DFT results

RbScBr$_{3}$ (space group P6$_{3}$/mmc); r²SCAN+rVV10; mass density 3.98 g cm⁻³; formation energy ΔE$_{cp}$ relative to the most competing phases 9 meV per atom; cohesive energy 3.78 eV per atom; total DOS at the Fermi energy 0.13 per eV per atom
Mg$_{15}$ZnSe$_{8}$S$_{8}$ (space group Fmm2); r²SCANh; enthalpy of formation -1.54 eV per atom
AgIn5Te8 (space group P-42m), (001) surface; r²SCAN+rVV10; E$_{vac}$ − E$_{VBM}$ 5.13 eV
(151) ZrRh surface (space group Cmcm); r²SCAN; surface energy σ 1.82 J m-2
Ni2Sn (space group P63/mmc); BEEF-vdW; mass density 9.12 g cm⁻³; formation energy ΔE$_{cp}$ relative to the most competing phases 63 meV per atom; total DOS at the Fermi energy 0.67 per eV per atom
InGa$_{7}$Sb$_{8}$ (space group F$\bar{4}$3m), chromium on the gallium site; r²SCAN+rVV10, against HSE06's band edges; acceptor CTL w.r.t. VBM 0.38 eV; deepest defect transition level, from the nearer of the VBM and CBM 0.23 eV
(02$\bar{2}$1) TlAuO$_{2}$ surface (space group R$\bar{3}$m); r²SCAN; surface energy σ 0.69 J m-2
SrFe$_{2}$Sb$_{2}$O$_{8}$ (space group P2$_{1}$/c); r²SCAN+U; E$_{f}$(V_O) at the surface 1.48 eV
CaNi$_{2}$Ge$_{2}$ (space group I4/mmm); r²SCAN, from the Fermi surface; average plasma frequency ω$_{p}$ 5.27 eV
1T-PtS2 (space group P-3m1); r²SCAN; atomic volume 20.4 Å3/atom; vs experiment: volume 18.26 Å³/atom (diffraction)
YTe$_{2}$ (space group P4/nmm); r²SCAN+rVV10; mass density 6.59 g cm⁻³; cohesive energy 4.49 eV per atom; total DOS at the Fermi energy 0.16 per eV per atom
CuAs2 (space group C2/c); r²SCAN; magnetic moment per atom 0.00 μB per atom